Co3Sn2S2 (R-3m): theory against experiment

### Volume
| source | value | notes |
|---|---|---|
| HSEsol | 15.56 Å³/atom | calculated |
| MACE-MPA-0 (machine-learned potential) | 15.55 Å³/atom | calculated |
| PBEsol | 14.98 Å³/atom | calculated |
| OFR2 | 15.18 Å³/atom | calculated |
| LDA | 14.71 Å³/atom | calculated |
| HSE06+D3 | 15.36 Å³/atom | calculated |
| r2SCAN | 15.43 Å³/atom | calculated |
| revPBE+D3 | 14.86 Å³/atom | calculated |
| BLYP | 17.06 Å³/atom | calculated |
| PBE+D3 | 15.14 Å³/atom | calculated |
| LAK | 17.41 Å³/atom | calculated |
| SevenNet-l3i5 (machine-learned potential) | 15.79 Å³/atom | calculated |
| BEEF-vdW | 16.07 Å³/atom | calculated |
| PBE | 15.78 Å³/atom | calculated |
| experiment | 15.54 Å³/atom | diffraction |

### Density
| source | value | notes |
|---|---|---|
| PBEsol | 7.574 g/cm³ | calculated |
| r2SCAN | 7.36 g/cm³ | calculated |
| PBE | 7.19 g/cm³ | calculated |
| experiment | 7.23 g/cm³ | rhombohedral, calculated from lattice parameters |
| experiment | 7.29 g/cm³ | rhombohedral, 123 K, calculated from X-ray cell |
| experiment | 7.25 g/cm³ | rhombohedral, 298 K, calculated from X-ray cell |

### Band gap
| source | value | notes |
|---|---|---|
| TASK | 0.00 eV | calculated |
| PBE | 0.00 eV | calculated |
| optB88-vdW | 0.00 eV | calculated |
| r2SCAN | 0.00 eV | calculated |
| PBEsol | 0.00 eV | calculated |
| vdW-DF2 | 0.00 eV | calculated |
| LDA | 0.00 eV | calculated |
| LAK | 0.00 eV | calculated |
| PBE+rVV10L+U | 0.00 eV | calculated |
| the study of a magnetic slab (r²SCAN) | 0.22 eV | calculated |
| BLYP | 0.00 eV | calculated |
| experiment | 0 eV | metallic, no gap |